| Compound | Space group | System | Method | Remark | Result | experimental value |
|---|---|---|---|---|---|---|
| CoNi₅S₈ | F-43m, no. 216 | - | PBEsol | - | V/N 14.2 Å3/atom | - |
| 3R-NbS2 | R3m | - | rev-vdW-DF2 | doubtful: the average over energy may be far from the value at the Fermi level itself, and can even change the other way | density of states N(E) averaged over approximately EF ± 0.2 eV 0.935 states/eV per atom | - |
| K2NiF4-type Ba₂ZrO₄ | - | - | HSE06 | - | lattice parameter a 4.186 Å; c-axis lattice parameter 13.42 Å; volumetric mass density 6.070 g cm⁻³; mean nearest-neighbour distance 2.249 Å; shortest O–neighbor distance in the first coordination shell 2.093 Å; distance from O to its farthest first-shell neighbor 2.109 Å | a = 4.205, c = 13.587 Å (diffraction) |
| Na₂LiFeH₆ | Fm-3m, no. 225 | - | MN12-SX | - | net magnetic moment μ 0.10 μB/atom | - |
| InAlB2P4 | P3m1 | -4.5% biaxial strain in the (0001) plane | PET-MAD-S 1.6 (machine-learned potential) | - | V/N 15.9 Å3/atom | - |
| YNi₂Zn | Pmma, no. 51 | +2.4% shear strain between [100] and [001] | r²SCAN | - | mean nearest-neighbour distance 2.506 Å; shortest Ni–neighbor distance in the first coordination shell 2.430 Å; distance from Ni to its farthest first-shell neighbor 2.932 Å | - |
| C₂₀H₂₈Br₂O₄ | P2₁/c, no. 14 | - | HSE06+D3 | - | shortest Br–neighbor distance in the first coordination shell 1.885 Å; distance from Br to its farthest first-shell neighbor 1.885 Å | - |
| Ga7N3As3Sb | Imm2 | - | SOGGA11 | - | V/N 17.9 Å3/atom | - |
| Ta5VCr2 | I4/mmm | - | MACE-MPA-0 (machine-learned potential) | - | V/N 16.0 Å3/atom | - |
| HfWN | P4/nmm, no. 129 | - | BEEF-vdW | - | lowest q = 0 optical phonon frequency ν_opt (minus sign if imaginary) 107.8 1/cm | - |
| Cd₂SnPbPAs₃ | P1, no. 1 | - | r²SCAN | - | V/N 28.4 Å3/atom | - |
| CsUAuS₃ | Cmcm, no. 63 | - | TM | - | density of states N(E) averaged over approximately EF ± 0.4 eV 0.585 states/eV per atom; spin polarisation near the Fermi level 99.62 %; largest single-site spin moment (m_max) 2.033 μB | - |
| IrAlO₄ | I4₁md, no. 109 | at 5 GPa | PBEsol | - | V/N 9.6 Å3/atom | - |
| MgV₂O₅ | Cmcm, no. 63 | - | r²SCAN | - | net magnetic moment μ 0.25 μB/atom | - |
| LaPdZn | Pnma | - | PBEsol | - | theoretical E_gap 0.00 eV | - |
| MgPb₃Se₄ | P-43m, no. 215 | - | mBEEF | - | V/N 36.3 Å3/atom | - |